In3Ga3Al2N8 in Cm, +1.5% biaxial strain in the (100) plane by PBE => mean atomic volume 13.3 Å³/atom
NaAsSe₂ in #166 by PBEsol+D3(BJ) => mean atomic volume 21.5 Å³/atom [experimental value: NaAsSe2 (Pc): volume 25.47 Å³/atom (100 K, diffraction)]
Fe5Si3 in P63/mcm by PET-OMat-S (machine-learned potential) => mean atomic volume 11.3 Å³/atom [experimental value: volume 11.58 Å³/atom (diffraction)]
Al₂B₄N₅P in #156 by PBE+D3(BJ) => mean atomic volume 9.3 Å³/atom